Experiment gives unstrained CCaFKO3 (P-6m2) a = 5.097, c = 4.455 Å.
Q: What does r2SCAN give for hexagonal CCaFKO3 (P-6m2) (ε_biax = -1% in the (0001) plane)?
A: The a-axis length is 5.035 Å, the c-axis lattice parameter is 4.490 Å, the ρ_calc is 2.665 g cm⁻³, the mean distance to the closest neighbouring atom is 1.773 Å, the shortest K–neighbor distance in the first coordination shell is 2.767 Å and the first-shell K bond distance (max.) is 2.907 Å.

Q: What does PBE+U give for orthorhombic K2Mn2NaO4 (Fddd)?
A: The a-axis length is 6.252 Å, the unit-cell parameter b is 11.71 Å and the c-axis lattice parameter is 16.22 Å.

Q: What does LDA give for cubic BaNaNbO6Zr (F-43m)?
A: The a-axis length is 8.100 Å, the ρ_calc is 5.505 g cm⁻³ and the mean distance to the closest neighbouring atom is 2.163 Å.

Q: What does PBEsol give for trigonal CuO2Zn (P3m1) (at 10 gigapascals)?
A: The a-axis length is 3.102 Å, the c-axis lattice parameter is 15.54 Å, the ρ_calc is 6.192 g cm⁻³, the mean distance to the closest neighbouring atom is 1.908 Å and the average of the 4 shortest interatomic distances from the Cu site is 1.907 Å.

Q: What does LDA give for SnGe3 (P3m1)?
A: The a-axis length is 4.098 Å, the c-axis lattice parameter is 13.71 Å, the ρ_calc is 5.605 g cm⁻³, the mean distance to the closest neighbouring atom is 2.502 Å, the shortest Ge–neighbor distance in the first coordination shell is 2.440 Å and the first-shell Ge bond distance (max.) is 2.622 Å.

Q: What does PBEsol give for Y2InGaO6 (P-6m2) (-1% uniaxial strain along [1-100])?
A: The a-axis length is 3.566 Å, the c-axis lattice parameter is 11.85 Å, the ρ_calc is 5.793 g cm⁻³, the mean distance to the closest neighbouring atom is 2.056 Å, the shortest Y–neighbor distance in the first coordination shell is 2.266 Å and the first-shell Y bond distance (max.) is 2.296 Å.

Q: What does PBE give for monoclinic N3Nb2Ta4 (C2/m)?
A: The a-axis length is 5.297 Å, the unit-cell parameter b is 9.227 Å, the c-axis lattice parameter is 4.973 Å, the ρ_calc is 13.00 g cm⁻³, the mean distance to the closest neighbouring atom is 2.158 Å and the conventional-cell β is 90.01 degrees.

Task: estimate the PBE+D3(BJ) result for hexagonal Mo3ReS8 (P-6m2) (at 0.5 gigapascals).
Answer: a-axis length 3.140 Å, c-axis lattice parameter 23.84 Å, ρ_calc 5.958 g cm⁻³ and mean distance to the closest neighbouring atom 2.397 Å

Task: estimate the PBE result for Co3NiSi8 (I4/mmm) (-0.75% uniaxial strain along [110]).
Answer: a-axis length 5.347 Å, c-axis lattice parameter 10.80 Å, ρ_calc 4.948 g cm⁻³, mean distance to the closest neighbouring atom 2.317 Å, shortest Co–neighbor distance in the first coordination shell 2.314 Å and first-shell Co bond distance (max.) 2.320 Å

In the lab, CuV2O6 (triclinic, P-1) shows a = 9.168, b = 3.543, c = 6.478 Å (crystal structure determination, on the paper's own axes).
Task: estimate the PBEsol result for CuV2O6 (P-1) (-1.5% biaxial strain in the (010) plane).
Answer: a-axis length 3.533 Å, unit-cell parameter b 4.863 Å, c-axis lattice parameter 6.596 Å, ρ_calc 4.156 g cm⁻³, mean distance to the closest neighbouring atom 1.732 Å and shortest V–neighbor distance in the first coordination shell 1.662 Å

Q: What does PBEsol give for monoclinic ordered In0.5Ga0.5AlO3 (Cm) (uniaxially strained by -2% along [100])?
A: The a-axis length is 12.10 Å, the unit-cell parameter b is 3.088 Å, the c-axis lattice parameter is 5.899 Å, the ρ_calc is 5.176 g cm⁻³, the mean distance to the closest neighbouring atom is 1.850 Å and the shortest In–neighbor distance in the first coordination shell is 2.105 Å.

Q: What does PBE give for monoclinic Al5As6Ga (Cm) (uniaxially strained by +1% along [100])?
A: The a-axis length is 15.20 Å, the unit-cell parameter b is 4.047 Å, the c-axis lattice parameter is 9.638 Å, the ρ_calc is 3.809 g cm⁻³, the mean distance to the closest neighbouring atom is 2.483 Å and the shortest Ga–neighbor distance in the first coordination shell is 2.496 Å.

Q: What does PBEsol give for rhombohedral BiFe2O6Ti (R3) (ε_biax = +2% in the (0001) plane)?
A: The a-axis length is 5.375 Å, the c-axis lattice parameter is 13.71 Å, the ρ_calc is 6.747 g cm⁻³, the mean distance to the closest neighbouring atom is 2.000 Å, the shortest Ti–neighbor distance in the first coordination shell is 1.952 Å and the first-shell Ti bond distance (max.) is 2.053 Å.

Q: What does PBEsol give for monoclinic CaCd4Sb4Ti (P2/m) (uniaxially strained by +2.4% along [010])?
A: The a-axis length is 7.128 Å, the unit-cell parameter b is 4.833 Å, the c-axis lattice parameter is 7.554 Å, the ρ_calc is 6.539 g cm⁻³, the mean distance to the closest neighbouring atom is 2.900 Å and the shortest Ca–neighbor distance in the first coordination shell is 3.145 Å.

Q: What does PBE give for monoclinic B4CoFe3 (Pm) (ε_biax = -1.5% in the (001) plane)?
A: The a-axis length is 3.911 Å, the unit-cell parameter b is 2.926 Å, the c-axis lattice parameter is 5.463 Å, the ρ_calc is 7.165 g cm⁻³, the mean distance to the closest neighbouring atom is 1.942 Å and the shortest Co–neighbor distance in the first coordination shell is 2.091 Å.

Q: What does r2SCAN give for Sr2PbNbO6 (P4/mmm)?
A: The a-axis length is 4.176 Å, the c-axis lattice parameter is 8.454 Å, the ρ_calc is 6.435 g cm⁻³, the mean distance to the closest neighbouring atom is 2.212 Å and the minimum distance from Pb to any other atom is 2.088 Å.

Task: estimate the PBEsol result for monoclinic CGeSi3 (Cm).
Answer: a-axis length 18.57 Å, unit-cell parameter b 3.545 Å, c-axis lattice parameter 5.097 Å, ρ_calc 3.475 g cm⁻³, mean distance to the closest neighbouring atom 2.065 Å and conventional-cell β 105.9 degrees

Task: estimate the PBEsol result for Bi2Te (Cmce) (at 6 GPa).
Answer: a-axis length 4.460 Å, unit-cell parameter b 13.37 Å, c-axis lattice parameter 11.59 Å, ρ_calc 10.49 g cm⁻³, mean distance to the closest neighbouring atom 2.971 Å and average of the 9 shortest interatomic distances from the Bi site 3.322 Å

Q: What does PBE+U give for orthorhombic Ca4Cr3O12Zr (Cmmm)?
A: The a-axis length is 7.753 Å, the unit-cell parameter b is 15.43 Å and the c-axis lattice parameter is 3.996 Å.

Task: estimate the PBEsol result for Zn3BN3 (P4/mmm).
Answer: a-axis length 3.022 Å, c-axis lattice parameter 7.884 Å, ρ_calc 5.742 g cm⁻³ and mean distance to the closest neighbouring atom 1.744 Å

Experiment gives unstrained SiO2 (α-quartz (low quartz), P3121) a density of 2.65 g/cm³. Experiment gives unstrained SiO2 (α-quartz, P3121) a = 4.91, c = 5.371 Å (natural mineral, XRD Rietveld).
Task: estimate the PBE result for α-quartz SiO2 (P3221) (+0.8% biaxial strain in the (0001) plane).
Answer: a-axis length 5.069 Å, c-axis lattice parameter 5.508 Å, ρ_calc 2.442 g cm⁻³, mean distance to the closest neighbouring atom 1.626 Å, shortest Si–neighbor distance in the first coordination shell 1.626 Å and first-shell Si bond distance (max.) 1.628 Å

Task: estimate the PBE+D3(BJ) result for In2SeS (R3m).
Answer: a-axis length 3.946 Å, c-axis lattice parameter 24.41 Å, ρ_calc 5.155 g cm⁻³ and mean distance to the closest neighbouring atom 2.592 Å

Q: What does PBEsol give for monoclinic Ag3Cu5O4 (Cm) (uniaxially strained by +0.8% along [001])?
A: The a-axis length is 6.254 Å, the unit-cell parameter b is 5.957 Å, the c-axis lattice parameter is 9.244 Å, the ρ_calc is 6.923 g cm⁻³, the mean distance to the closest neighbouring atom is 1.886 Å and the shortest O–neighbor distance in the first coordination shell is 1.801 Å.

As measured, Ba2SiO4 (Pnma) has a = 7.507, b = 5.811, c = 10.22 Å (powder XRD, on the paper's own axes). As measured, unstrained Ba2SiO4 (Pnma) has a density of 5.4 g/cm³.
Task: estimate the PBEsol result for β-K2SO4-type barium orthosilicate (ε_biax = +1.5% in the (010) plane).
Answer: a-axis length 7.569 Å, unit-cell parameter b 5.690 Å, c-axis lattice parameter 10.35 Å, ρ_calc 5.466 g cm⁻³, mean distance to the closest neighbouring atom 1.935 Å and first-shell Ba bond distance (max.) 2.896 Å